Simulation summary

Ga2AlBN4 (P-42m) was studied in PET-OMat-S (machine-learned potential), where its lowest zone-center optical phonon frequency (negative if imaginary) equals 191.8 cm-1.
Within PET-OMat-S (machine-learned potential), trigonal Pb2LaS3 (P-3m1) (remark: without LO-TO splitting) is found to have a highest-frequency Γ mode without LO–TO splitting of 201 cm-1.
cubic TiRu3 (Pm-3m) was studied in r2SCAN-L, where its atomic volume equals 14 Å3/atom.
monoclinic ordered Hf2In0.5Ga0.5 (C2/m) was studied in AM05, where its electronic DOS in a window of about ±0.2 eV centered on the Fermi energy equals 0.616 states/eV per atom.
tetragonal Mg2Sc3Cu (P4/mmm) was studied in r2SCAN+SOC, where its computed band-gap energy equals 0.0 eV.
monoclinic TlIn4Cl2Br3 (C2/m) was studied in DFT (r2SCAN), where its ρ equals 4.638 g cm⁻³, its mean nearest-neighbour distance equals 3.218 Å, its a equals 15.41 Å, its b lattice parameter equals 4.634 Å, its c-axis lattice parameter equals 11.20 Å and its ∠(a, c) of the conventional cell equals 119.3 deg.
SnSTe (P63mc) (+1% uniaxial strain along [1-100]) was studied in rVV10, where its computed band-gap energy equals 0.0 eV.
trigonal RbGeAs (P3m1) was studied in SCAN+rVV10 (remark: doubtful: the gap is so narrow that the bands may be inverted), where its average electron effective mass equals 0.24 m_0.
Within evGW0@r2SCAN, Ag4Au4Se3S (Cm) is found to have a computed band-gap energy of 1.3 eV.
tetragonal Cs2MgPbTe4 (I-42m) was studied in PET-OMat-S (machine-learned potential), where its lowest zone-center optical phonon frequency (negative if imaginary) equals 33.20 cm-1.
Within DFT (PBEsol), tetragonal BaPtZn2Ge (I4mm) is found to have an atomic volume of 21 Å3/atom.
cubic MoCr2Al (Fm-3m) was studied in DFT (r2SCAN) (remark: doubtful; without LO-TO splitting), where its highest-frequency Γ mode without LO–TO splitting equals 354 cm-1.
monoclinic BaAg2SnS2Se2 (C2) (+2% equibiaxial strain in (001)) was studied in TM, where its atomic volume equals 26 Å3/atom.
RbKCaH4 (I4mm) (+3.6% shear strain between [001] and [100]) was studied in RS-DDH, where its computed direct gap E_g,dir equals 6.003 eV.
monoclinic Ga4NPAs2 (Pm) was studied in DFT (r2SCAN), where its atomic volume equals 19 Å3/atom.
Within DFT (r2SCAN), cubic MnTiF6 (Fm-3m) is found to have a largest local magnetic moment (spin contribution) of 4.404 μB.
tetragonal TaNb2N3 (P4/mmm) was studied in r2SCAN+SOC (remark: doubtful: the cell and its end members may not have kept one structure), where its ΔH_mix relative to NbN (Pm-3m) and TaN (Pm-3m) equals -3.587 meV atom⁻¹.
monoclinic ordered Cd0.5Zn0.5Se0.5Te0.5 (Cc) was studied in DFT (r2SCAN), where its ΔE_f equals -0.7 eV/atom.
Within rMS-RPBEl, KAlSe2O8 (C2/m) is found to have a computed direct gap E_g,dir of 3.683 eV.
Within SevenNet-0 (machine-learned potential), orthorhombic ordered Ga0.4Al0.6P0.8As0.2 (Imm2) (remark: without LO-TO splitting) is found to have a highest-frequency Γ mode without LO–TO splitting of 401 cm-1.
Within hybrid DFT (HSE06), AgSn3 (R-3m) is found to have an atomic volume of 26 Å3/atom.
InSb (I4/m) (on the lattice of InBi) was studied in hybrid DFT (HSE06), where its computed band-gap energy equals 0.0 eV. Measurements on unstrained InSb (F-43m) find a band gap of 0.16 eV.
Within HSEsol+SOC, tetragonal BaIn2Ga2 (I4/mmm) (under an applied pressure of 6 GPa) (remark: without LO-TO splitting) is found to have a highest-frequency Γ mode without LO–TO splitting of 259 cm-1.
monoclinic PbSiGe2 (C2/m) (+2% [010] uniaxial strain) was studied in PET-OMat-S (machine-learned potential) (remark: without LO-TO splitting), where its highest-frequency Γ mode without LO–TO splitting equals 347 cm-1.
Within TPSS, cubic Sr3GaO (Pm-3m) is found to have an electronic DOS in a window of about ±0.2 eV centered on the Fermi energy of 0.977 states/eV per atom.
triclinic ordered In0.5Ga0.25Al0.25Sb0.25P0.75 (P1) was studied in DFT (PBEsol), where its Vickers hardness (empirical model) equals 5.298 GPa, its polycrystalline longitudinal elastic wave velocity v_l equals 4.993 km s⁻¹, its v_t (polycrystal) equals 2.772 km s⁻¹ and its Θ_D (elastic) equals 316.1 K.
Within hybrid DFT (HSE06), Mg2CdSn2Te5 (R3m) is found to have a computed direct gap E_g,dir of 1.083 eV.
Within r2SCAN0, trigonal Hg6SeTe5 (P3m1) is found to have an atomic volume of 34 Å3/atom.
Within PET-MAD-S 1.6 (machine-learned potential), LuAgSSe (R-3m) (-1.5% biaxial strain in the (11-20) plane) is found to have an atomic volume of 22 Å3/atom.
Within mBJ, rhombohedral Na2TaBiO6 (R3) is found to have a hole effective mass m_h* harmonically averaged over directions of 3.313 m_0.
Within r2SCAN+D3(BJ), trigonal HfZrTiSe6 (P312) is found to have a lowest zone-center optical phonon frequency (negative if imaginary) of 60.10 cm-1.
Within r2SCAN+D3(BJ), orthorhombic DySBr (Pmmn) is found to have a ΔE_f of -2.4 eV/atom.